How well do first-principles methods describe NiAs-type LaI?

### Lattice constant c
| source | value | notes |
|---|---|---|
| GGA-PBEsol | 9.445 Å | calculated |
| GGA-PBE | 9.711 Å | calculated |
| r²SCAN | 9.775 Å | calculated |
| experiment | 9.712 Å | diffraction |

### Lattice constant a
| source | value | notes |
|---|---|---|
| r²SCAN | 3.975 Å | calculated |
| GGA-PBE | 3.977 Å | calculated |
| GGA-PBEsol | 3.908 Å | calculated |
| experiment | 3.929 Å | diffraction |

### Volume
| source | value | notes |
|---|---|---|
| PET-OMat-S (machine-learned potential) | 33.25 Å³/atom | calculated |
| GGA-PBE | 33.25 Å³/atom | calculated |
| LDA | 30.53 Å³/atom | calculated |
| MACE-MPA-0 (machine-learned potential) | 33.4 Å³/atom | calculated |
| r²SCAN | 33.5 Å³/atom | calculated |
| r2SCAN+rVV10 | 32.79 Å³/atom | calculated |
| GGA-PBEsol | 31.27 Å³/atom | calculated |
| experiment | 32.46 Å³/atom | diffraction |